First-principles data

[PET-OMat-S (machine-learned potential)] La2Sn intermetallic (P63/mmc, no. 194): bulk modulus = 46 GPa
[GGA-PBEsol] CoPd intermetallic (Cmmm, no. 65), -2% uniaxial strain along [001]: calculated band gap = 0.0 eV [experiment: unstrained Pd0.5Co0.5 (alloy): band gap = 0 eV (metallic, no gap)]
[r2SCAN+rVV10] Sb2 Te3 (R-3m, no. 166), -1% biaxial strain in the (0001) plane: calculated smallest direct gap = 0.365 eV
[HSE06 hybrid DFT] calcium lanthanum selenide (CaLa2Se4) (I-42d, no. 122): calculated band gap = 2.7 eV
[SevenNet-0 (machine-learned potential)] cobalt silicide (CoSi) (Pmmn, no. 59): energy relative to the P213 structure = 119.3 meV/atom
[rev-vdW-DF2] graphite (C) (P63/mmc), +2% biaxial strain in the (0001) plane: volume = 9 Å³/atom [experiment: unstrained C (P63/mmc): volume = 8.82 Å³/atom (diffraction)]
[DFT-LDA] hafnium molybdenum nitride (HfMo2N3) (C2/m, no. 12), C2/m order with 33% unlike pairs: density of states within about 0.4 eV of the Fermi level = 0.368 states/eV per atom
[MACE-MPA-0 (machine-learned potential)] B2 NiGa: formation energy = -0.4 eV/atom [experiment: formation enthalpy = -91 kJ/mol, or -0.47 eV/atom (B2)]
[GGA-PBEsol] barium zirconium titanium oxide (Ba3ZrTi2O9) (P4mm, no. 99), -1.2% biaxial strain in the (001) plane: volume = 13 Å³/atom
[GGA-PBE] 1H-CaAlSi (P-6m2, no. 187): volume = 22 Å³/atom
[HSE06 hybrid DFT] InGaP2 (P-4m2), on the lattice of InGaAs2: calculated band gap = 1.1 eV [experiment: unstrained Ga0.5In0.5P (alloy, F-43m): band gap = 1.9 eV (298 K, direct, random alloy (disordered Ga/In))]
[GGA-PBE] lithium palladium iodide (Li2PdI6) (I4/mmm, no. 139): lowest optical phonon at the zone centre (negative if imaginary) = -176.7 cm⁻¹
[GGA-PBEsol] CdMnSe2 (Pm): calculated band gap = 0.8 eV
[DFT-LDA] C1 Cr1 P1 (R-3m, no. 166): density of states within about 0.2 eV of the Fermi level = 0.692 states/eV per atom
[GGA-PBE] Ge1 O4 Si1 (Cmmm, no. 65), +1.5% uniaxial strain along [100], other dimensions held (remark: without LO-TO splitting): highest zone-center phonon = 832 cm-1
[GGA-PBEsol] C1 N5 Ti6 (P2/m, no. 10), +0.8% biaxial strain in the (001) plane: density of states within about 0.4 eV of the Fermi level = 0.385 states/eV per atom, energy relative to the unstrained cell = 2.176 meV/atom, mean in-plane stress, positive in tension = 4.653 GPa
[GGA-PBEsol] RuNi5Cu2Al8 intermetallic (Cmmm, no. 65): density = 6.274 g/cm³, mean distance to the nearest neighbour = 2.495 Å, lattice constant a = 5.758 Å, lattice constant b = 8.231 Å, lattice constant c = 8.237 Å, mean distance from the Ru site to its 14 nearest neighbours = 2.683 Å
[PW91+SOC] Ba1 Br1 N1 Na2 (P4/mmm, no. 123), on the lattice of Na2BaNI: density of states within about 0.2 eV of the Fermi level = 0.347 states/eV per atom
[rigid-ion Morse (force field)] lithium tin oxide (Li8SnO6) (P63cm, no. 185) (remark: without LO-TO splitting): highest zone-center phonon = 800 cm-1
[r2SCAN meta-GGA] indium gallium sulfide (In3GaS6) (R3, no. 146), -3% biaxial strain in the (0001) plane: strain normal to the (0001) plane = 2.494 %
[DFT-LDA] Hf1 S3 Se1 W1 (P3m1, no. 156) (remark: doubtful: it includes the strain energy of another functional's geometry): formation energy = -1.1 eV/atom
[DFT-LDA] γ-InSe: elastic constant C33 = 53.78 GPa, elastic constant C44 = 15.18 GPa [experiment: C33 = 36 GPa]
[HSE06 hybrid DFT] As3 Ga1 In2 Se6 Te3, 2D sheet, on the lattice of Sb3In2GaSe6Te3 (remark: doubtful): ionization potential = 5.4 eV
[GGA-PBEsol] In4AlAs3Sb2 (Cm): density = 5.392 g/cm³, mean distance to the nearest neighbour = 2.608 Å, lattice constant a = 22.75 Å, lattice constant b = 4.364 Å, lattice constant c = 6.148 Å, β of the conventional cell = 105.6 °